First-principles data

Q: What does r2SCAN meta-GGA give for ZrRuN2 [R-3m, rhombohedral] (10 GPa)?
A: The a-axis length is 3.280 Å, the c lattice constant is 13.28 Å, the mass density is 8.871 g cm⁻³, the mean nearest-neighbour distance is 2.176 Å and the mean Ru-site bond distance (CN = 6) is 2.157 Å.

Task: estimate the DFT-LDA result for Mg10GeBi [C2] (+2.4% biaxial strain in the (001) plane) (remark: doubtful).
Answer: energy difference ΔE with respect to the unstrained lattice 5.349 meV per atom

Experiment gives Pt (Fm-3m) a density of 21.45 g/cm³ (native platinum) and a = 3.916 Å (fcc, 293 K).
Task: estimate the DFT (PBE) result for platinum.
Answer: mass density 20.75 g cm⁻³, mean nearest-neighbour distance 2.805 Å, a-axis length 3.968 Å and mean Pt-site bond distance (CN = 12) 2.805 Å

Task: estimate the AM05 result for rock-salt CrN [Fm-3m] (-3% uniaxial strain along [111]) (remark: not the ground state).
Answer: magnetic moment per atom 1.05 Bohr magnetons per atom

Q: What does r2SCAN meta-GGA give for ordered Si0.5Ge0.5 [P2/c, monoclinic] (remark: doubtful)?
A: The mean carrier speed at the Fermi energy is 11.21 10⁵ m/s.

Q: What does DFT-LDA give for Sn2Al [I4/mmm, tetragonal]?
A: The D(E) averaged from about 0.2 eV below to about 0.2 eV above E_F is 0.526 states/eV per atom.

Q: What does PET-OMAD-S (machine-learned potential) give for W4Ti [I4/m, tetragonal]?
A: The average volume per atom is 15.6 Å^3/atom.

Task: estimate the DFT (PBE) result for hexagonal LiZnSb [P63mc] (remark: doubtful: it includes the strain energy of another functional's geometry).
Answer: formation enthalpy -0.36 eV per atom

Task: estimate the DFT (PBEsol) result for ScInAlN3 [P3m1] (+0.5% biaxial strain in the (0001) plane) (remark: without LO-TO splitting).
Answer: highest-frequency Γ mode without LO–TO splitting 656 1/cm

Q: What does SevenNet-l3i5 (machine-learned potential) give for Mo4Ag [I4/mmm, tetragonal]?
A: The average volume per atom is 17.2 Å^3/atom.

Measurements on LaCoO3 (phase not stated) find a saturation moment per atom of 0.14 μB (film, 10 K, epitaxially strained on LSAT(111)).
Q: What does HSE06 hybrid DFT give for cubic lanthanum cobaltite (remark: doubtful)?
A: The magnetic moment per atom is 0.00 Bohr magnetons per atom.

Q: What does PBE+U give for K4Co3O5 [P-1]?
A: The a-axis length is 6.108 Å, the unit cell dimension b is 8.603 Å and the c lattice constant is 9.023 Å.

Task: estimate the WC result for Li4ZnCd3As4 [P-43m].
Answer: average volume per atom 19.4 Å^3/atom

In the lab, unstrained Si (Fd-3m) shows a band gap of 1.1 eV (bulk).
Q: What does PW91 give for silicon [Pm-3m, cubic] (+2% biaxial strain in (111), no Poisson relaxation)?
A: The calculated band gap E_g is 0.00 eV.

Q: What does PET-MAD-S 1.6 (machine-learned potential) give for Nb3Mo3PtAl [Pmm2] (-1.5% biaxial strain in the (100) plane)?
A: The energy difference ΔE with respect to the unstrained lattice is 9.021 meV per atom and the mean in-plane stress σ_∥ (positive = tensile) is -6.069 GPa.

Task: estimate the DFT-LDA result for SnSi2O6 [C2, monoclinic] (16 GPa).
Answer: calculated band gap E_g 3.12 eV

Task: estimate the DFT-LDA result for InAl2BAs4 [R3m] (remark: without LO-TO splitting).
Answer: highest-frequency Γ mode without LO–TO splitting 630 1/cm

As measured, BaZrO3 (Pm-3m) has a smallest direct gap of 4.86 eV (cubic perovskite, UV-visible transmittance).
Task: estimate the DFT (PBE) result for cubic barium zirconate [Pm-3m, cubic].
Answer: calculated direct band gap 3.433 eV

Q: What does PET-OMat-S (machine-learned potential) give for Zn4SSe2Te [Aem2]?
A: The average volume per atom is 24.1 Å^3/atom.

Q: What does MACE-MPA-0 (machine-learned potential) give for GaAlN2 [P3m1] (-1.5% uniaxial strain along [1-100]) (remark: without LO-TO splitting)?
A: The highest-frequency Γ mode without LO–TO splitting is 703 1/cm.

Measurements on HfSi (Pnma) find a formation enthalpy of -142 kJ/mol (298 K).
Task: estimate the DFT (PBE) result for hafnium monosilicide [Pm-3m, cubic] (remark: doubtful: it includes the strain energy of another functional's geometry).
Answer: formation enthalpy -0.26 eV per atom

Q: What does DFT-LDA give for ordered ZrS1.5Se0.5 [P3m1, trigonal]?
A: The average volume per atom is 21.9 Å^3/atom.

Task: estimate the DFT (PBEsol) result for Ta3VO10 [Pm].
Answer: minimum distance from Ta to its nearest neighbors 1.861 Å and longest Ta bond length in the first coordination shell 2.237 Å

Task: estimate the r2SCAN meta-GGA result for KLuSn2O6 [Amm2] (at 1.5 GPa).
Answer: calculated direct band gap 3.140 eV